Compound; Space group; System; Functional; Remark; Result; expt.
SrTe(11-20) slab; P63/mmc, hexagonal; 11.5 Å slab; sX-LDA; -; electron affinity χ 2.86 eV; SrTe (Fm-3m): electron affinity = 2.4 eV (temperature dependence of conductivity and thermionic emission)
In8P3As4Sb; R3m, rhombohedral; neutral V_In (site 8 of 8), simulation box of 48 atoms; GGA-PBEsol; doubtful: this method may have relaxed the cell to another structure than the given one; "net spin magnetisation per cell 0.968 μB; maximum spin magnetic moment on a single atom 0.110 μB"; -
PtPdCu2(1 1 0) slab; Fm-3m, cubic; 10.5 Å slab; GGA-PBEsol; -; near-Fermi-level density of states (DOS, window half-width ≈ 0.2 eV) 1.310 states/eV per atom; -
YCuIn; P-62m, hexagonal; -; mBEEF; -; calculated Eg 0.00 eV; -
Sr2ScTiO6; Fm-3m, cubic; -; GGA-PBEsol; -; cell volume per atom 12.6 Å3/atom; -
Mn2GeSe4(1 0 1) slab; I-42m, tetragonal; 10.1 Å slab; LDA; not the ground state; maximum spin magnetic moment on a single atom 4.175 μB; -
La2Fe3; P-3m1, trigonal; Ru_Fe (6-fold site), site fraction 1/18; GGA-PBEsol; -; substitution energy 0.12 eV; -
PtSi3As2; P1, triclinic; Ge_Si (site 1 of 6), site fraction 1/18; r2SCAN-L; doubtful: it includes the strain energy of another functional's geometry; substitution energy 0.19 eV; -
ordered Sr0.5Ca0.5Te2; P4/nbm, tetragonal; -; vdW-DF2; -; bulk modulus K 32 GPa; -
MoNi2Cu(1 1 0) slab; P4/mmm, tetragonal; 7.3 Å slab; LDA; doubtful; near-Fermi-level density of states (DOS, window half-width ≈ 0.2 eV) 0.889 states/eV per atom; -
Ag2AlBS4; C2, monoclinic; -; HSE06+BSE; -; median optical transition energy E_med 6.040 eV; -
BaInP; Pnma, orthorhombic; -; r2SCAN+SOC; doubtful: it includes the strain energy of another functional's geometry; heat of formation -0.96 eV per atom; -